| compound | space group | system | expt. | functional | remark | result |
|---|---|---|---|---|---|---|
| MnGeN2 | P63/mmc | - | - | HISS | - | N(E) within ~0.2 eV of E_F 0.102 states/eV per atom; spin polarization near the Fermi level 68.29 %; VRH shear modulus G 159.1 GPa; aggregate Young's modulus Y (VRH) 382.9 GPa; second-order elastic constant C11 351.2 GPa; second-order elastic constant C12 88.00 GPa |
| MoTi5 | No. 191 | - | - | HSE06 hybrid DFT | - | N(E) within ~0.2 eV of E_F 0.586 states/eV per atom |
| IrRu5W2 | No. 38 | - | - | optB88-vdW | - | N(E) within ~0.2 eV of E_F 0.889 states/eV per atom |
| CoTe | No. 129 | - | - | rev-vdW-DF2 | - | N(E) within ~0.2 eV of E_F 1.050 states/eV per atom; mean Fermi velocity ⟨v_F⟩ 2.759 10⁵ m/s |
| NiSi2P3 | No. 44 | uniaxial [001] strain of +1.5% | - | r2SCAN meta-GGA | - | N(E) within ~0.2 eV of E_F 0.203 states/eV per atom; E_strain 1.585 meV atom⁻¹; applied uniaxial stress (σ > 0 for tension) 2.101 GPa |
| La2Pd4Pt2In | C2/m | - | - | HSE06 hybrid DFT | - | N(E) within ~0.2 eV of E_F 0.319 states/eV per atom |
| AlFe | No. 166 | - | AlFe (Pm-3m): ordered moment 0 μB (for Fe) | r2SCAN meta-GGA | not the ground state | N(E) within ~0.2 eV of E_F 0.453 states/eV per atom; mean Fermi velocity ⟨v_F⟩ 5.706 10⁵ m/s; spin polarization near the Fermi level -27.72 %; maximum local spin moment 2.562 μ_B; energy relative to the Pnma phase 71.04 meV atom⁻¹ |
| Ir3SmB | No. 221 | - | - | WC | - | N(E) within ~0.2 eV of E_F 1.802 states/eV per atom; spin polarization near the Fermi level 71.53 %; maximum local spin moment 5.224 μ_B |
| Y3AgPd2Si2Ge | Amm2 | +3% uniaxial strain along [100] | - | DFT (PBEsol) | - | N(E) within ~0.2 eV of E_F 0.569 states/eV per atom; E_strain 4.965 meV atom⁻¹; applied uniaxial stress (σ > 0 for tension) 2.934 GPa |
| Mn6SiGeC2 | No. 121 | (001) plane strained biaxially by +1% | - | r²SCAN+rVV10 | - | N(E) within ~0.2 eV of E_F 0.431 states/eV per atom; spin polarization near the Fermi level -14.79 %; maximum local spin moment 3.120 μ_B; E_strain 3.088 meV atom⁻¹; average in-plane normal stress (+ tensile, − compressive) 4.177 GPa |
| GaAl2P2As | No. 107 | +1.5% (110) biaxial strain, out-of-plane dimension fixed | - | HSE03 | - | N(E) within ~0.2 eV of E_F 0.359 states/eV per atom |
| L12 Cu3Pd | - | uniaxial [111] strain of -1% | - | HSE06 hybrid DFT | - | N(E) within ~0.2 eV of E_F 0.259 states/eV per atom; mean Fermi velocity ⟨v_F⟩ 9.967 10⁵ m/s; E_strain 0.650 meV atom⁻¹; applied uniaxial stress (σ > 0 for tension) -1.577 GPa |
| Cr7Ta | No. 139 | at a pressure of 6 GPa | - | r²SCAN+SOC | - | N(E) within ~0.2 eV of E_F 0.556 states/eV per atom |
| Zn2MnSrBaAs2O2 | No. 107 | (001) plane strained biaxially by -0.5% | - | BEEF-vdW | doubtful: the average over energy may be far from the value at the Fermi level itself, and can even change the other way | N(E) within ~0.2 eV of E_F 0.258 states/eV per atom; spin polarization near the Fermi level -66.77 % |
| CaO2 | I41/amd | - | - | DFT (PBEsol) | doubtful | N(E) within ~0.2 eV of E_F 0.281 states/eV per atom |
| SnTe2 | No. 186 | - | - | HSE06+D3(BJ) | doubtful | N(E) within ~0.2 eV of E_F 0.211 states/eV per atom |
| Sn2Os | No. 140 | +3% strain along the [100] axis, no transverse cell relaxation | - | r2SCAN meta-GGA | - | N(E) within ~0.2 eV of E_F 0.797 states/eV per atom; E_strain 13.87 meV atom⁻¹; applied uniaxial stress (σ > 0 for tension) 7.010 GPa |
| Pt6FeCr | No. 123 | (110) plane strained biaxially by +1.6% | - | DFT (PBEsol) | - | N(E) within ~0.2 eV of E_F 1.255 states/eV per atom; spin polarization near the Fermi level 28.06 %; maximum local spin moment 3.260 μ_B; E_strain 6.882 meV atom⁻¹; average in-plane normal stress (+ tensile, − compressive) 4.694 GPa |
| Mo4W2NbTa2 | No. 12 | - | - | BLYP | - | N(E) within ~0.2 eV of E_F 0.474 states/eV per atom |
| MoPd | Pmma | +1.5% biaxial strain in the (100) plane | - | OFR2 | - | N(E) within ~0.2 eV of E_F 0.828 states/eV per atom; mean Fermi velocity ⟨v_F⟩ 3.545 10⁵ m/s |
| Pb2Pd2Sr | No. 129 | same cell size and shape as SrPd2Sn2 | - | DFT (PBEsol) | - | N(E) within ~0.2 eV of E_F 0.512 states/eV per atom |
| In2Al6N | No. 225 | - | - | HSE06 hybrid DFT | doubtful | N(E) within ~0.2 eV of E_F 0.236 states/eV per atom |
| KGaOTe | Pmm2 | - | - | r²SCAN+D4 | - | N(E) within ~0.2 eV of E_F 0.180 states/eV per atom; mean Fermi velocity ⟨v_F⟩ 10.05 10⁵ m/s |
| FeGe2 | No. 140 | - | ordered moment 1.2 μB (for Fe) | r2SCAN meta-GGA | - | N(E) within ~0.2 eV of E_F 0.392 states/eV per atom; spin polarization near the Fermi level -9.74 %; maximum local spin moment 2.006 μ_B |